DFT results

At the PET-OMAD-S (machine-learned potential) level, NbZr2CN2 (P3m1) shows a bulk modulus of 247 GPa.

According to HSE06+D3(BJ), wurtzite InN (at 20 gigapascals) has a theoretical band gap of 1.20 eV. Experimentally, InN (P63mc) at ambient pressure has a band gap of 0.68 eV (300 K, direct).

At the GGA-PBEsol level, rock-salt TaC (Fm-3m) shows a lattice constant a of 4.444 Å, a density of 14.60 g/cm³, a mean distance to the nearest neighbour of 2.222 Å and a mean distance from Ta to its 6 nearest neighbours of 2.222 Å. In the lab, it shows a = 4.454 Å (NaCl type, powder, 300 K, X-ray diffraction) and a density of 14.65 g/cm³ (NaCl type, X-ray).

According to PET-OMat-S (machine-learned potential), α-Sn (Fd-3m) (-1% uniaxial deformation along [111]) (remark: without LO-TO splitting) has a highest zone-center phonon frequency of 180 cm-1. In experiments on Sn (diamond cubic (alpha-Sn), Fd-3m), the highest zone-centre phonon is 198 cm⁻¹ (film, 300 K, Raman spectroscopy).

At the PET-MAD-S 1.6 (machine-learned potential) level, Hf4CN2 (I4/mmm) (remark: without LO-TO splitting) shows a highest zone-center phonon frequency of 639 cm-1.

At the PET-MAD-S 1.6 (machine-learned potential) level, Mg2Sb (Fm-3m) shows a formation energy of -0.28 eV/atom.

According to PET-MAD-S 1.6 (machine-learned potential), NbW3 (P4/mmm) has a bulk modulus of 201 GPa.

At the GGA-PBEsol level, L12 TaCo3 (Pm-3m) (-1% uniaxial strain along [001]) shows a resistivity times mean free path, ρλ (in the basal plane) of 9.364 10⁻¹⁶ Ω m², a resistivity times mean free path, ρλ (along c) of 9.522 10⁻¹⁶ Ω m², an energy relative to the unstrained cell of 1.023 meV/atom and a uniaxial stress, positive in tension of -2.825 GPa.